formula, symmetry, case, theory, volume per atom [Å³/atom], measured
TiAgAl3, "P3m1, #156", at 10 GPa, EAM (force field), 17.2, -
HfZrO2Se2, Pmm2, -, PET-MAD-S 1.6+D3(BJ) (machine-learned potential), 19.7, -
Ag4CdHgSn2S4Se4, "P1, #1", at 2 GPa, hybrid DFT (HSE06), 25.5, -
TaTi2, "Fd-3m, #227", -, DFT-PBEsol, 16.8, -
Ag2CdGeSe3Te, "Cm, #8", -0.5% uniaxial strain along [100], DFT (r2SCAN), 27.7, -
BiSb, "R3m, #160", -, PBEsol+D3(BJ), 30.4, -
ScRu2BP, "Cmcm, #63", -, MACE-MPA-0 (machine-learned potential), 14.4, -
Hf6CN2, P-31m, -0.5% biaxial strain in the (10-10) plane, DFT (r2SCAN), 15.7, -
Ti2NiZn5, "I4/mmm, #139", -0.5% biaxial strain in the (110) plane, DFT (r2SCAN), 13.8, -
chalcopyrite CuGaTe2, "I-42d, #122", +3% uniaxial strain along [100], PET-OMat-S (machine-learned potential), 28.5, -
Ag2Li2TiS4, I-42m, -, PET-OMat-S (machine-learned potential), 21.4, -
Ca2Pt2In, "C2/c, #15", +0.5% biaxial strain in the (100) plane, DFT-PBEsol, 22.2, -
Pt2Si, I4/mmm, +3.6% biaxial strain in the (100) plane, r2SCAN+D3(BJ)-ATM+SOC, 15.7, unstrained Pt2Si (I4/mmm): volume = 15.49 Å³/atom (diffraction)
BaSrMg5Au5, "Pmmm, #47", -, DFT (r2SCAN), 23.0, -
PtRhCo8, "P4/m, #83", +1% biaxial strain in the (001) plane, DFT (r2SCAN), 11.9, -
Au3SbO6, "Cmmm, #65", -, DFT-PBEsol, 13.4, -
rock-salt TlCl, "Fm-3m, #225", -1% biaxial strain in the (110) plane, PET-OMat-S (machine-learned potential), 34.4, unstrained TlCl (Pm-3m): volume = 29.68 Å³/atom (diffraction)
AgGaTe2, "Ima2, #46", -, PET-OMAD-S (machine-learned potential), 30.4, AgGaTe2 (I-42d): volume = 29.51 Å³/atom (diffraction)
C4H9NO4Se, "Pc, #7", -, rVV10, 9.8, -
trigonal BaSi2, P-3m1, +1.6% uniaxial strain along [11-20], vdW-DF-C09, 25.3, unstrained BaSi2 (P-3m1): volume = 25.20 Å³/atom (diffraction)
Ni6Al5Pb, "Cmmm, #65", -, MACE-MPA-0 (machine-learned potential), 13.0, -
Sr3CaO4, "Pm-3m, #221", -, HSE03, 16.5, -
KTlCl4, I41/a, +1.5% biaxial strain in the (100) plane, DFT-PBEsol, 30.6, unstrained KTlCl4 (I41/a): volume = 30.33 Å³/atom (diffraction)
HfTe3, Cmcm, -, rev-vdW-DF2, 29.1, -
Ta4IrCu3, "Pmmm, #47", +1.5% uniaxial strain along [010], SevenNet-0 (machine-learned potential), 15.3, -
FeCo4Ni2, "R3m, #160", -0.5% biaxial strain in the (0001) plane, DFT-PBEsol, 10.4, -
Cs3K3As2, "R-3m, #166", -, DFT (r2SCAN), 51.7, -
W8Pt, "I4/mmm, #139", at 8 GPa, GAM, 15.6, -
C4H6N2O4, P-1, -, rVV10, 8.8, "volume = 9.08 Å³/atom (150 K, diffraction)"
V2Mn3CoPb2, R3m, -, MACE-MPA-0 (machine-learned potential), 15.1, -
TaRuFeTl, F-43m, -, optB88-vdW, 15.8, -
NbPt3, "I4/mmm, #139", -, DFT (r2SCAN), 15.7, NbPt3 (P21/m): volume = 15.35 Å³/atom (diffraction)